Calculations on XeF2 [I4/mmm] (at 2 GPa) with rVV10 yield a wavenumber of the lowest-lying optical phonon at the Brillouin zone centre (negative if imaginary) of 152.0 cm-1.
Calculations on Cu2HgSiS2TeSe [P1] with rSCAN (remark: doubtful: it includes the strain energy of another functional's geometry) yield an E_form of -0.36 eV per atom.
Calculations on In2MgSSeTe2 [No. 7] with PBEsol yield a theoretical E_gap of 0.93 eV.
Calculations on Pb2Cd2SSe3 [Cm] (at 1.5 GPa) with sX-LDA yield a theoretical E_gap of 0.83 eV.
Calculations on HgPb2Se3SnTe [No. 6] with mBEEF yield a DOS within ~0.2 eV of E_F of 0.104 states/eV per atom.
With PET-OMat-S (machine-learned potential), we obtain for Au2InSb [No. 11] (P21/m-ordered, unlike-pair fraction 40%) an average volume per atom of 22.6 Å3/atom.
With mTASK, we obtain for Ga7InSe5Te3 [No. 156] (biaxially strained by +3% in the (0001) plane) a theoretical E_gap of 1.03 eV.
With LAK, we obtain for Al2N5Sc2Y [No. 160] ((0001) in-plane biaxial strain of -3%, no out-of-plane cell relaxation) a theoretical E_g^dir of 1.433 eV.
Calculations on Mg3CdZn3O7 [R3m] (+2.4% biaxial strain in the (0001) plane) with MACE-MPA-0 (machine-learned potential) yield an elastic strain energy of 9.192 meV/atom and an average in-plane stress (σ_xx + σ_yy)/2 (tensile > 0) of 4.597 GPa.
With revTPSS, we obtain for BHf4P3 [No. 221] an E_form of -1.11 eV per atom.
Calculations on LuHgSn2 [P4/nmm] with r2SCAN yield a DOS within ~0.2 eV of E_F of 0.430 states/eV per atom.
With GFN1-xTB (tight binding), we obtain for Mo2NbS3Se3 [No. 156] (uniaxial strain ∥ [1-100]: +0.5%) (remark: doubtful: it relaxed to a cell whose proportions differ from the given one's by over 8%) a DOS within ~0.2 eV of E_F of 0.513 states/eV per atom, an elastic strain energy of 0.186 meV/atom and a tension-positive uniaxial stress of 0.585 GPa.
Calculations on Ga2Te3 [No. 109] with vdW-DF2 yield an average volume per atom of 39.8 Å3/atom.
With LDA, we obtain for Pd3Y2Zn [No. 123] ((001) in-plane biaxial strain of +2%, no out-of-plane cell relaxation) (remark: doubtful: the k-mesh, or the interpolation on it, may be too coarse) a DOS within ~0.2 eV of E_F of 0.493 states/eV per atom, an elastic strain energy of 11.30 meV/atom and an average in-plane stress (σ_xx + σ_yy)/2 (tensile > 0) of 4.863 GPa.
With PBEsol, we obtain for F6GaTi [No. 148] a DOS within ~0.2 eV of E_F of 0.743 states/eV per atom, a spin polarization near the Fermi level of 100 %, a G_VRH of 30.20 GPa, a VRH Young's modulus of 66.90 GPa, a stiffness matrix element C11 of 62.15 GPa and a stiffness matrix element C12 of -15.52 GPa.
Calculations on HfZrPtCo [F-43m] with HSE06 yield an average volume per atom of 17.8 Å3/atom.
With B1WC, we obtain for C26H16O2 [No. 14] (biaxially strained by +3% in the (010) plane) a theoretical E_g^dir of 2.726 eV.
With r2SCAN, we obtain for AlGaIn2S4 [No. 5] a theoretical E_g^dir of 1.224 eV.
Calculations on Al2SSe [No. 8] with rev-vdW-DF2 yield a wavenumber of the lowest-lying optical phonon at the Brillouin zone centre (negative if imaginary) of 138.1 cm-1.
With vdW-DF-cx, we obtain for InAlTe2 [I4/mcm] (started as I4/mcm) (remark: doubtful: it includes the strain energy of another functional's geometry) an E_form of -0.39 eV per atom.
With PET-OMat-S (machine-learned potential), we obtain for Ag2Al4CuPt [No. 156] a stiffness matrix element C11 of 98.70 GPa, a stiffness matrix element C12 of 175.4 GPa, a stiffness matrix element C13 of 68.01 GPa, a stiffness matrix element C33 of 183.0 GPa and a stiffness matrix element C44 of 18.12 GPa.
With PET-OMat-S (machine-learned potential), we obtain for CuNi8SbSn2 [No. 156] (remark: without LO-TO splitting) a maximum zone-center phonon frequency (no LO-TO splitting) of 226 cm-1.
With r2SCAN, we obtain for BeCd3S2Te2 [No. 6] (biaxially strained by +1.5% in the (001) plane) an electron band mass of 0.16 m0.
Calculations on Al2Sn4Sr3 [No. 12] with PET-OMat-S (machine-learned potential) yield a G_VRH of 15.73 GPa, a VRH Young's modulus of 40.87 GPa, a ν_H of 0.299, a polycrystalline longitudinal elastic wave velocity v_l of 3.365 km/s, a transverse acoustic velocity v_T in polycrystalline form of 1.800 km/s and a Debye temperature from elastic constants of 192.4 K.
Calculations on AlFe2Hf [No. 225] (uniaxial strain ∥ [110]: -2%) with SevenNet-0 (machine-learned potential) yield an average volume per atom of 13.5 Å3/atom.
With r2SCAN, we obtain for GdPdSn [No. 189] (cell parameters taken from GdPdAl) a transverse acoustic velocity v_T in polycrystalline form of 2.235 km/s and a Debye temperature from elastic constants of 274.5 K.
With HSE06+BSE, we obtain for COS [No. 160] (at p = 8 GPa) an exciton binding energy (lowest direct state) of 1.880 eV, a lowest optically allowed excitonic transition energy of 3.521 eV and an index of refraction at 589 nm (excitons included) of 2.116. When COS (R3m) is measured, the refractive index is 1.574 (film, at 670 nm, 50 K, two-angle laser interferometry).
With PBEsol, we obtain for C2Ga2TiZr3 [No. 156] (cell parameters taken from Zr3TiC2Sn2) a DOS within ~0.2 eV of E_F of 0.341 states/eV per atom, a G_VRH of 82.89 GPa, a VRH Young's modulus of 195.7 GPa, a stiffness matrix element C11 of 244.6 GPa, a stiffness matrix element C12 of 49.20 GPa and a stiffness matrix element C13 of 39.56 GPa.
Calculations on Y2Cu3Al [R-3m] with PBEsol yield a theoretical E_gap of 0.00 eV.
With HSE06, we obtain for MgPd2SrZn [No. 119] a wavenumber of the lowest-lying optical phonon at the Brillouin zone centre (negative if imaginary) of 88.62 cm-1.
Calculations on V5RuGe2 [P-4m2] (-1.6% uniaxial strain along [100]) with HSE06 yield a theoretical E_gap of 0.00 eV.
With r2SCAN, we obtain for Co3Ru2Si10 [No. 166] (at p = 10 GPa) an a of 3.691 Å, a cell parameter along the c axis of 48.84 Å, a theoretical density of 5.704 g cm⁻³, an average distance from each atom to its closest neighbor of 2.257 Å, a min. Co–1NN distance of 2.205 Å and a longest Co–X distance (X = first-shell neighbor) of 2.287 Å.